Computed values

compound & symmetry & system & observed & method & remark & result \\
\hline
Ge2Mo3Si4 & C2 & - & - & MACE-MPA-0 (machine-learned potential) & - & bulk modulus 221 GPa \\
MoRhP & P-62m & - & - & revTPSS & - & DOS near EF (about ±0.2 eV) 0.447 states/eV per atom \\
Ca2GeSe4Sn & P2/m & (001) plane strained biaxially by -0.75% & - & DFT (r2SCAN) & - & strain energy per atom 0.794 meV/atom; direction-averaged in-plane stress σip (positive for tension) -0.662 GPa \\
MnTe4Zn3 & P-42m & - & - & vdW-DF2 & doubtful: it includes the strain energy of another functional's geometry & formation energy per atom -0.40 eV per atom \\
Mo3S6Te2W & P3m1 & (0001) plane strained biaxially by +2.4% & - & rVV10 & without LO-TO splitting & highest-frequency Γ mode without LO–TO splitting 412 cm⁻¹ \\
ZrMoN & Pmn21 & on the lattice of TiMoN & - & hybrid DFT (HSE06) & - & DOS near EF (about ±0.2 eV) 0.391 states/eV per atom \\
SSbV2 & R3m & - & - & optB86b-vdW & - & DOS near EF (about ±0.2 eV) 1.195 states/eV per atom; average vF 2.306 10⁵ m/s \\
MgNa2S4Sn & I-4 & - & - & hybrid DFT (HSE06) & - & computed band gap Eg 3.57 eV \\
BeCd2HgTe4 & I-42m & - & - & DFT (PBEsol) & - & elastic modulus C33 61.56 GPa; elastic modulus C44 24.37 GPa; highest Γ-point phonon frequency of the simulation cell 433.3 cm⁻¹; energy of mixing ΔE_mix (reference states: BeCd3Te4 and BeHg3Te4, both in space group I-42m) 0.553 meV/atom; Poisson's ratio (Voigt–Reuss–Hill average) 0.323; vL (polycrystal) 3.304 km s⁻¹ \\
CdHgZn2S4 & Cm & +1.5% uniaxial strain along [010] & - & DFT (PBEsol) & - & lowest ω_opt(Γ) (< 0 if imaginary) 30.06 cm⁻¹ \\
C3Ge2Si3 & Pm & - & - & DFT (r2SCAN) & - & formation energy per atom 0.26 eV per atom \\
BiIn4Sb2Se & I-42m & (100) plane strained biaxially by +1% & - & DFT (r2SCAN) & - & c lattice constant 13.30 Å; crystal density 5.688 g/cm3; nearest-neighbor distance averaged over all atoms 2.829 Å; shortest center-to-vertex distance in the Se coordination polyhedron 2.793 Å; distance from selenium to the furthest atom in its first coordination sphere 2.793 Å; (100) out-of-plane strain -1.283 % \\
HfPt2 & I4/mmm & - & - & BLYP & - & cell volume per atom 18.4 Å^3/atom \\
3R-S2W & R3m & strained +1.5% in shear between [1-100] and [11-20] & S2W (P63/mmc): highest zone-centre phonon 438 cm⁻¹ (at 300 K, by infrared reflectance, on a pressed pellet) & rev-vdW-DF2 & without LO-TO splitting & highest-frequency Γ mode without LO–TO splitting 425 cm⁻¹ \\
Cr2Hf2N6NbTi & C2 & - & - & WC & doubtful: it includes the strain energy of another functional's geometry & energy of mixing ΔE_mix (reference states: CrTiHfN3 and CrNbHfN3, both in space group Imm2) 0.497 meV/atom \\
CuAu-ordered AlCuSe2 & - & uniaxially strained by +1.6% along [110], zero transverse strain & - & vdW-DF-cx & doubtful: differences from other cells or methods may come from unequal k-meshes, smearings or other settings & strain energy per atom 1.312 meV/atom \\
Y2AlGaO6 & P21/c & - & - & HISS & - & hole eff. mass (directional harmonic avg.) 1.155 m_e; highest Γ-point phonon frequency of the simulation cell 740.0 cm⁻¹; energy of mixing ΔE_mix (reference states: YGaO3 and YAlO3, both in space group Pnma) 3.635 meV/atom \\
CSi9 & Imm2 & - & - & DFT (PBEsol) & - & cell volume per atom 17.7 Å^3/atom \\
cubic NNi4 & - & (001) plane strained biaxially by +2.4% & - & optB88-vdW+SOC & - & magnetic moment per atom 0.27 μ_B/atom \\
As4B2Ga3N & R3m & - & - & DFT (r2SCAN) & - & formation energy per atom -0.07 eV per atom \\
Ag2Zn2AlGaSe6 & P1 & - & - & DFT (r2SCAN) & - & electron effective mass m* 0.13 m_e \\
GeSi & P-3m1 & - & Si0.5Ge0.5 (alloy, amorphous): optical gap 1.45 eV (film, hydrogenated a-Si,Ge:H, about 50 at.% Ge, glow discharge, Tauc plot) & M05 & - & computed band gap Eg 1.68 eV \\
SnO & Pca21 & at 4 GPa & - & DFT-LDA & without LO-TO splitting & highest-frequency Γ mode without LO–TO splitting 463 cm⁻¹ \\
LiNbO3-type O3SnZn & R3c & - & - & r2SCAN+D3(BJ)-ATM & - & low-frequency dielectric constant 15.5 \\